Q: What does r²SCAN give for MgCo₃Zn₂ [P6/mmm] (remark: the magnetic order is undecided)?
A: The highest magnetic moment on any atom is 2.00 μB, the net magnetization is 0.74 T, the magnitude of the spin polarization at the Fermi level is 46 % and the energy by which FM order is favored over the best competing order is 3 meV per magnetic atom.

Task: estimate the r2SCAN+U result for La₂NiO₃(O₂) [Cc].
Answer: highest magnetic moment on any atom 1.63 μB, net magnetization 0.00 T and energy by which FM order is favored over the best competing order -97 meV per magnetic atom

Q: What does r²SCAN give for Zr3FeCo2N [Fd-3m]?
A: The highest magnetic moment on any atom is 2.90 μB, the net magnetization is 0.52 T, the magnitude of the spin polarization at the Fermi level is 17 % and the energy by which FM order is favored over the best competing order is 152 meV per magnetic atom.

Q: What does r2SCAN+rVV10 give for CuCoIn₂Se₅ [Pc]?
A: The highest magnetic moment on any atom is 2.25 μB, the net magnetization is 0.00 T, the magnitude of the spin polarization at the Fermi level is 0.00 % and the energy by which FM order is favored over the best competing order is -49 meV per magnetic atom.

Q: What does r2SCAN+U give for KSrTiOsO₆ [F4̄3m]?
A: The highest magnetic moment on any atom is 1.11 μB, the net magnetization is 0.00 T, the magnitude of the spin polarization at the Fermi level is 0.00 % and the energy by which FM order is favored over the best competing order is -184 meV per magnetic atom.

Q: What does r²SCAN give for Ca₂MnCuZn₂Si₂ [Pmmn]?
A: The highest magnetic moment on any atom is 3.57 μB, the net magnetization is 0.00 T, the magnitude of the spin polarization at the Fermi level is 0.00 % and the energy by which FM order is favored over the best competing order is -209 meV per magnetic atom.

Task: estimate the r²SCAN result for LiMn₂Hg [Fm3̄m].
Answer: highest magnetic moment on any atom 4.27 μB, net magnetization 0.00 T, magnitude of the spin polarization at the Fermi level 0.00 % and energy by which FM order is favored over the best competing order -62 meV per magnetic atom

Task: estimate the r²SCAN result for Ti15Mn8Co8Ga [R3m].
Answer: highest magnetic moment on any atom 3.33 μB, net magnetization 0.00 T, magnitude of the spin polarization at the Fermi level 0.00 % and energy by which FM order is favored over the best competing order -6 meV per magnetic atom

Task: estimate the r²SCAN result for CuV₂Se₄ [Fd3̄m].
Answer: highest magnetic moment on any atom 1.73 μB, net magnetization 0.26 T, magnitude of the spin polarization at the Fermi level 80 % and energy by which FM order is favored over the best competing order 23 meV per magnetic atom

Task: estimate the r2SCAN+rVV10 result for SnIrO4 [P21/c].
Answer: highest magnetic moment on any atom 0.21 μB, net magnetization 0.00 T, magnitude of the spin polarization at the Fermi level 0.00 % and energy by which FM order is favored over the best competing order -5 meV per magnetic atom

Q: What does r²SCAN give for RbN [P4/nmm] (remark: the magnetic order is undecided)?
A: The highest magnetic moment on any atom is 0.15 μB, the net magnetization is 0.01 T and the magnitude of the spin polarization at the Fermi level is 3 %.

Q: What does r²SCAN give for U₂Co₂Al [P4/mbm]?
A: The highest magnetic moment on any atom is 1.59 μB, the net magnetization is 0.42 T and the magnitude of the spin polarization at the Fermi level is 11 %.

Q: What does r²SCAN give for Nb₅Ru₄B [I4/mmm] (remark: the magnetic order is undecided)?
A: The highest magnetic moment on any atom is 0.15 μB, the net magnetization is 0.02 T, the magnitude of the spin polarization at the Fermi level is 25 % and the energy by which FM order is favored over the best competing order is 3 meV per magnetic atom.

Q: What does r²SCAN give for CaMgFeTe₃ [P2₁/m]?
A: The highest magnetic moment on any atom is 3.37 μB, the net magnetization is 0.00 T, the magnitude of the spin polarization at the Fermi level is 0.00 % and the energy by which FM order is favored over the best competing order is -120 meV per magnetic atom.

Q: What does r2SCAN+U give for Ru₂VO₅ [Pm]?
A: The highest magnetic moment on any atom is 1.38 μB, the net magnetization is 0.00 T and the magnitude of the spin polarization at the Fermi level is 0.00 %.

Measurements on CaFeO3 (Pnma) find an ordered moment of 3.5 μB (for Fe, the larger of two Fe moments, in a spiral model, at 15 K, by neutron diffraction, on a powder).
Q: What does r2SCAN+U give for calcium ferrate(IV) [P6₃/mmc]?
A: The highest magnetic moment on any atom is 3.14 μB, the net magnetization is 0.00 T and the energy by which FM order is favored over the best competing order is -23 meV per magnetic atom.